When nickel (space group Fm-3m) is calculated with EAM (force field), the shear modulus (Hill average) is 85.47 GPa, the Young's modulus (Hill average) is 221.3 GPa, the elastic constant C11 is 244.4 GPa, the elastic constant C12 is 147.1 GPa, the elastic constant C44 is 124.7 GPa and the Poisson's ratio (Hill average) is 0.295. In experiments on it, the shear modulus is 85.8 GPa, the Young's modulus is 200 GPa (fcc, 298 K), the C11 is 250 GPa (rounded values), the C12 is 152 GPa (single crystal, 298 K), the C44 is 125 GPa (single crystal, 300 K) and the Poisson's ratio is 0.312 (fcc).